According to r2SCAN+rVV10, Sc$_2$SeSi(001) (space group I4$_1$/amd) has a surface energy of 0.93 J/m².
According to PBEsol, AlN$_3$Ti$_2$V$_2$ (space group P6$_3$/mmc) has a net moment of 0.00 μB per atom.
At the r2SCAN+rVV10 level, BiSb3Te6 (space group R3m) shows a volume of 33.4 Å³ per atom.
According to HSE06, Sr6CeO8 (space group Fm-3m) (remark: without LO-TO splitting) has a top optical phonon of 560 cm⁻¹.
According to r2SCAN, Ca$_3$Mo$_2$O$_7$ (space group Cmc2$_1$) has a shear modulus of 67 GPa and a Young's modulus of 177 GPa.
According to r2SCAN, Ca2FeSbO6 (space group P21/m) has a volume of 11.7 Å³ per atom.
At the r2SCAN level, Cd$_2$InLiSe$_4$ (space group Cm) shows a volume of 27.6 Å³ per atom.
At the r2SCAN+rVV10 level, In$_4$MnS$_8$Zn (space group Cm) shows a density of 4.29 g/cm³, an energy above competing phases of 38 meV/atom and a cohesive energy of 3.71 eV/atom.
At the r2SCAN level, AgBi$_3$O$_6$(10-1) (space group P2/m) shows an ionization potential of 5.43 eV.
At the r2SCAN level, the (10-10) surface of Ba3MoN3 (space group P63/m) shows a surface energy of 0.61 J/m².
At the r2SCAN+rVV10 level, AsBiCa$_2$O$_6$ (space group Cmc2$_1$) shows a volume of 14.4 Å³ per atom. As measured, it has a volume of 14.75 Å³/atom (diffraction).
According to r2SCAN, the (121) surface of Zr2PtSi2 (space group Immm) has a work function of 4.18 eV.